DFT results

| Compound | Space group | System | Theory | Remark | Result | observed |
|---|---|---|---|---|---|---|
| Ta₄AlC₃ | No. 194 | - | BLYP | - | aggregate shear modulus 130 GPa; isotropic modulus of elasticity E 325 GPa; effective isotropic Poisson ratio 0.251; elastic tensor component C11 412 GPa; elastic tensor component C12 120 GPa; elastic tensor component C13 129 GPa | shear modulus 132 GPa, Young's modulus 324 GPa, Poisson's ratio 0.23 (β) |
| SbTeI | No. 12 | r2SCAN+rVV10 optimized structure | HISS | - | computed E_g^dir 1.79 eV | - |
| LiGaO2 | Pna21 | - | PBE0 | - | elastic tensor component C33 163 GPa; elastic tensor component C44 54.4 GPa; elastic tensor component C66 55.5 GPa | - |
| Li₂Mo₂O₅(SeO₃)₂ | No. 31 | - | rev-vdW-DF2 | - | cell length a 8.301 Å; b lattice parameter 16.703 Å; unit cell dimension c 19.266 Å | - |
| ceria (CeO₂) | - | - | HSE06 hybrid DFT | - | Γ-point TO mode frequency 266 1/cm | zone-centre TO phonon 274 cm⁻¹ (fluorite) |
| LaRhO₃ | No. 62 | - | HSEsol | - | cell volume per atom 12.0 Å^3/atom | volume 12.43 Å³/atom (294 K, diffraction) |
| In₂Te₃ | No. 44 | - | HSE06 hybrid DFT | - | computed E_g^dir 1.00 eV | In2Te3 (F-43m): smallest direct gap 1.14 eV (298 K) |
| HgSO₄ | No. 31 | - | PBE0 | - | cell length a 6.565 Å; b lattice parameter 4.873 Å; unit cell dimension c 4.919 Å | a = 6.572, b = 4.778, c = 4.812 Å (diffraction, on the paper's own axes) |
| CeB₆ | No. 221 | - | r2SCAN+D3 | in its own antiferromagnetic order | net magnetic moment μ 0.00 μB/atom | - |
| Ni | - | - | AM05 | - | cell volume per atom 10.4 Å^3/atom | volume 10.94 Å³/atom (diffraction) |
| Mg48Si34O85(OH)62 | Pm | - | r2SCAN+D4 | - | cell volume per atom 9.9 Å^3/atom | - |
| hexagonal ReB2 | P63/mmc | - | rev-vdW-DF2 | - | cell length a 2.904 Å; unit cell dimension c 7.493 Å | a = 2.9, c = 7.478 Å (hexagonal, powder) |
| dhcp La | - | - | r2SCAN0 | - | cell volume per atom 39.5 Å^3/atom | volume 37.42 Å³/atom (diffraction) |
| monoclinic WO₂ | No. 14 | - | B3LYP | - | formation energy per atom -2.09 eV atom⁻¹ | formation enthalpy -589.5 kJ/mol (298.15 K) |
| PdSn₂ | No. 142 | - | optB88-vdW | - | formation energy per atom -0.36 eV atom⁻¹ | formation enthalpy -150 kJ/mol (at 300 K, by direct drop calorimetry) |
| post-perovskite CaPtO₃ | - | - | revTPSS | - | aggregate shear modulus 74.7 GPa; isotropic modulus of elasticity E 194 GPa; effective isotropic Poisson ratio 0.298; elastic tensor component C11 346 GPa; elastic tensor component C12 97.4 GPa; elastic tensor component C13 67.5 GPa | - |
| orthorhombic CuFe₂S₃ | - | - | r2SCAN meta-GGA | - | formation energy per atom -0.57 eV atom⁻¹ | - |
| MgBr2 | P-3m1 | - | revTPSS | it relaxed far from the starting structure | formation energy per atom -1.61 eV atom⁻¹ | formation enthalpy -524.3 kJ/mol (hexagonal, 298 K) |
| GaAs | - | - | PBEsol, harmonic, on the crystal relaxed again in that | - | highest vibrational frequency at Γ including longitudinal-transverse optical splitting 280 1/cm; Γ-point TO mode frequency 263 1/cm | zone-centre LO phonon 292 cm⁻¹ (300 K, Raman), zone-centre TO phonon 269 cm⁻¹ (300 K, Raman) |
| orthorhombic Bi₂WO₆ | No. 29 | - | HSE06 hybrid DFT | - | computed E_g^dir 3.52 eV | - |
| Mg₃Al₂Si₃O₁₂ garnet | - | - | DFT (PBEsol) | - | elastic tensor component C33 285 GPa; elastic tensor component C44 87.2 GPa; elastic tensor component C66 87.2 GPa | C44 91.6 GPa (garnet, Brillouin scattering) |
| wurtzite ZnS | P63mc | - | HSE06 hybrid DFT | - | cell volume per atom 20.0 Å^3/atom | volume 19.81 Å³/atom (diffraction) |
| RbTiO(PO4) | Pna21 | - | HSEsol | - | computed E_g^dir 4.93 eV | optical gap 3.22 eV (along c, polarized transmission) |
| alpha-FeP₄ | - | - | LAK | - | computed band-gap energy 1.52 eV | band gap 0.32 eV (monoclinic, 300 K, thermal gap, twice the resistivity activation energy, resistivity vs temperature) |